Calculated properties

We ran DFT (r2SCAN) on rhombohedral ZnPtO3 in R-3 (remark: without LO-TO splitting) and found that its top zone-centre optical mode is 669 1/cm.

We ran DFT (r2SCAN) on monoclinic Rb3Sn2(SO4)2Cl3 in C2/m (remark: without LO-TO splitting) and found that its top zone-centre optical mode is 1241 1/cm.

We ran DFT (r2SCAN) on tetragonal lithium pyrosilicate in P-421m (remark: without LO-TO splitting) and found that its top zone-centre optical mode is 1065 1/cm.

We ran r2SCAN+rVV10 on trigonal Bi4In2S9 in P-3c1 (remark: without LO-TO splitting) and found that its top zone-centre optical mode is 312 1/cm.

When orthorhombic LaIrIn2 in Cmcm is calculated with DFT (r2SCAN) (remark: has imaginary modes; without LO-TO splitting), the top zone-centre optical mode is 155 1/cm.

When CuF3 in Im-3 is calculated with DFT (r2SCAN) (remark: without LO-TO splitting), the top zone-centre optical mode is 548 1/cm.

When orthorhombic SrLaAgTe2Se in Cmcm is calculated with r2SCAN+rVV10 (remark: without LO-TO splitting), the top zone-centre optical mode is 155 1/cm.

When trigonal Cs2PdC2 in P-3m1 is calculated with DFT (r2SCAN) (remark: without LO-TO splitting), the top zone-centre optical mode is 1861 1/cm. Experimentally, Cs2PdC2 (P-3m1) has a highest zone-centre phonon of 1841 cm⁻¹ (powder, Raman).

We ran DFT (r2SCAN) on triclinic AgCu3F7 in P-1 (remark: without LO-TO splitting) and found that its top zone-centre optical mode is 485 1/cm.

We ran r2SCAN+U on rhombohedral Sr6ScCr(BO3)6 in R-3 (remark: without LO-TO splitting) and found that its top zone-centre optical mode is 1317 1/cm.

When orthorhombic K2MnS2 in Ibam is calculated with r2SCAN+rVV10 (remark: without LO-TO splitting), the top zone-centre optical mode is 313 1/cm.

When half-Heusler VRuSb is calculated with DFT (r2SCAN) (remark: without LO-TO splitting), the top zone-centre optical mode is 239 1/cm.

When monoclinic BaCaP4O12 in P21/c is calculated with DFT (r2SCAN) (remark: without LO-TO splitting), the top zone-centre optical mode is 1316 1/cm.

When rhombohedral Cu3VTeS3 in R3m is calculated with DFT (r2SCAN) (remark: without LO-TO splitting), the top zone-centre optical mode is 444 1/cm.

We ran DFT (r2SCAN) on cubic Cu3FeS4 in P-43m (remark: without LO-TO splitting) and found that its top zone-centre optical mode is 354 1/cm.

When Ag2O(SO4) in C2/m is calculated with DFT (r2SCAN) (remark: without LO-TO splitting), the top zone-centre optical mode is 1192 1/cm.

We ran r2SCAN+rVV10 on rhombohedral Mg4TeSe3 in R3m (remark: without LO-TO splitting) and found that its top zone-centre optical mode is 331 1/cm.

We ran DFT (r2SCAN) on tetragonal BaCaSc2F10 in I4/mmm (remark: without LO-TO splitting) and found that its top zone-centre optical mode is 508 1/cm.

We ran DFT (r2SCAN) on alpha-lithium metaborate (remark: without LO-TO splitting) and found that its top zone-centre optical mode is 1491 1/cm.

When orthorhombic NaCu2NbS4 in Ama2 is calculated with DFT (r2SCAN) (remark: without LO-TO splitting), the top zone-centre optical mode is 457 1/cm.

When cubic Cs4SiTe4 in P-43n is calculated with r2SCAN+rVV10 (remark: without LO-TO splitting), the top zone-centre optical mode is 351 1/cm.

We ran r2SCAN+rVV10 on monoclinic SrSn2Cl6·5H2O in C2/c (remark: without LO-TO splitting) and found that its top zone-centre optical mode is 3677 1/cm.

We ran r2SCAN+rVV10 on rhombohedral Sn4As3 in R-3m (remark: without LO-TO splitting) and found that its top zone-centre optical mode is 170 1/cm. Experimentally, Sn4As3 (R3m) has a highest zone-centre phonon of 178 cm⁻¹ (single crystal, polarized Raman).

When BiGaTe in Pm is calculated with r2SCAN+rVV10 (remark: without LO-TO splitting), the top zone-centre optical mode is 231 1/cm.